First-principles data

Calculations on a neutral Zn vacancy in Cs4ZnAs2 [R-3m] (28-atom cell, from the pure elements) with r²SCAN yield an E_f of 1.70 eV.
With r²SCAN, we obtain for MoAs2 (010) [C2/m] (film thickness 6.6 Å) a near-Fermi-level density of states (DOS, window half-width ≈ 0.2 eV) of 0.647 states/eV per atom.
With evGW0@r2SCAN, we obtain for LiZrPdAl [F-43m] a calculated largest eigenvalue gap in the neighborhood of the Fermi level of 1.215 eV and a calculated HOMO-LUMO energy gap ΔEHL of 1.215 eV.
Calculations on CaCu2Al [R-3m] with GGA-PBEsol yield an atomic volume of 18.8 Å3/atom.
With r2SCAN+SOC, we obtain for an In-for-Mg substitution (next to 4 Mg and 12 Zn) in Mg3TiZn8 [P3m1] (substitution level 1/9) (remark: doubtful: it includes the strain energy of another functional's geometry) an energy of substitution of 0.43 eV.
With GAM, we obtain for a (010)-oriented film of Ta2NbP (~14 Å thick, indexed on the ordered crystal's axes, outermost Nb replaced by Mo) a workfunction of 4.48 eV.
With r²SCAN, we obtain for MgHgS2 [R-3m] a hole effective mass mh* harmonically averaged over directions of 1.055 m0.
Calculations on a Co-for-Pt substitution in BaSrPt [F-43m] (substitution level 1/8) with r²SCAN yield a cell length a of 7.502 angstrom, a ⟨d⟩ from the doped site to its 8 NNs of 3.219 angstrom and a change in average atomic volume of -1.101 %.
With r2SCAN+rVV10, we obtain for YNi3Si3 [I4/mmm] a near-Fermi-level density of states (DOS, window half-width ≈ 0.4 eV) of 0.349 states/eV per atom.
With r2SCAN+SOC, we obtain for Sc4RhInGa2 (10-10) [R-3m] (film thickness 6.8 Å) (remark: doubtful: it includes the strain energy of another functional's geometry) a surface formation energy of 1.32 J m-2.
With GGA-PBEsol, we obtain for Cd6S5O [R3] a mixing enthalpy with respect to P63mc CdO and P63mc CdS of 23.12 meV/atom.
With PET-OMAD-S (machine-learned potential), we obtain for Hf2ReS3Se2Te [Cm] (remark: doubtful: it includes the strain energy of another functional's geometry) a mixing enthalpy with respect to Cm Hf3S3Se2Te and Cm Re3S3Se2Te of -74.41 meV/atom.
Calculations on the (10-10) surface of ScCu3Ga2 [P63/mmc] (3.6 Å film) with HSE (remark: doubtful) yield a near-Fermi-level density of states (DOS, window half-width ≈ 0.2 eV) of 0.473 states/eV per atom.
Calculations on a Sb-for-S substitution (site 2 of 3) in Zn6S3Se2Te [Cm] (substitution level 1/9) with OFR2 (remark: doubtful: the moment doesn't fit the electron count, so bands are partly filled on this k-mesh) yield a calculated largest eigenvalue gap in the neighborhood of the Fermi level of 0.947 eV and a calculated HOMO-LUMO energy gap ΔEHL of 0.000 eV.
Calculations on CsCdTlCl6 [P312] with GGA-PBEsol yield a calculated largest eigenvalue gap in the neighborhood of the Fermi level of 2.461 eV and a calculated HOMO-LUMO energy gap ΔEHL of 2.461 eV.
As measured, CuBS2 (I-42d) has a band gap of 3.61 eV (powder, UV-Vis diffuse reflectance). Calculations on CuBS2 [I-42d] with r²SCAN yield a calculated largest eigenvalue gap in the neighborhood of the Fermi level of 1.949 eV and a calculated HOMO-LUMO energy gap ΔEHL of 1.949 eV.
Measurements on CuWO4 (P-1) find an ordered moment of 0.67 μB (for Cu). Calculations on triclinic CuWO4 [P-1] with r²SCAN (remark: not the ground state) yield a near-Fermi-level density of states (DOS, window half-width ≈ 0.4 eV) of 0.030 states/eV per atom, a DOS spin polarization near EF of -59.00 % and a largest local magnetic moment (spin contribution) of 0.705 μB.
With HSE12s, we obtain for the (101) surface of Ti2Ru3Ga [P4/mmm] (11.5 Å film) a near-Fermi-level density of states (DOS, window half-width ≈ 0.2 eV) of 0.344 states/eV per atom.
Calculations on neutral Zr on the Mo site in Zr3MoC2N2 [P1] (simulation box of 32 atoms) with GGA-PBEsol yield a near-Fermi-level density of states (DOS, window half-width ≈ 0.4 eV) of 0.302 states/eV per atom.
Calculations on a neutral Pd vacancy (8-fold site) in Ti3Pd4 [R-3] (simulation box of 28 atoms) with HSE yield a near-Fermi-level density of states (DOS, window half-width ≈ 0.4 eV) of 0.572 states/eV per atom.
Calculations on ZrCr5MoP4 [Amm2] with AM05 (remark: doubtful: it includes the strain energy of another functional's geometry) yield a ΔEf of -0.66 eV atom⁻¹.
Calculations on a (110)-oriented film of Zr2FeIn (~9 Å thick, indexed on the ordered crystal's axes, outermost In replaced by Sn) with GGA-PBEsol yield a calculated energy band gap of 0.00 eV.
Calculations on an O-for-F substitution in RhF3 [Fd-3m] (8.33% O-doped) with LDA yield a net μ_spin per cell of 1 μB and a largest local magnetic moment (spin contribution) of 0.271 μB.
Calculations on K2Rb3AuO2Te [Pmm2] with OFR2 yield an atomic volume of 31.4 Å3/atom.